| crystal | space group | case | experimental value | functional | remark | result |
|---|---|---|---|---|---|---|
| Mg₂Ag₂In(100) | P4/mbm | 3.8 Å thick layer | - | r2SCAN | - | surface formation energy 0.86 J/m2 |
| wolframite-type MgMoO₄ | P2/c | - | MgMoO4 (C2/m): band gap = 4.97 eV (single crystal, optical absorption edge) | HSE06 | - | calculated widest band gap in the vicinity of the Fermi level 4.096 eV; calculated energy of the lowest unoccupied state relative to the highest occupied state 4.096 eV |
| Ti₄C₂O(001) | C2/m | 4.6 Å thick layer | - | BEEF-vdW | - | electronic density of states near the Fermi level (within about 0.2 eV) 0.711 states/eV per atom |
| Mg₃Ir₂Ag(110) | P4/mmm | 9.0 Å thick layer | - | r²SCAN+rVV10 | - | electronic density of states near the Fermi level (within about 0.2 eV) 0.418 states/eV per atom |
| NaAcTe₂ | - | (112̄0) surface slab, roughly 9 Å in thickness, a {110} face of the cubic parent, outermost actinium substituted with bismuth | - | PBEsol | - | E_vac − E_VBM 5.06 eV |
| Co4PdAl5 | P4/mmm | (110) surface, 7.9 Å film | - | HISS | doubtful: it includes the strain energy of another functional's geometry | surface formation energy 2.50 J/m2 |
| Cs₂ZnSnTe₄ | I4̄2m | - | - | PBEsol | - | electron band mass 0.36 mₑ |
| Cd2HgZnTe4 | P-42m | - | - | r2SCAN | - | lattice parameter along the a axis 6.447 angstrom; c 6.452 angstrom |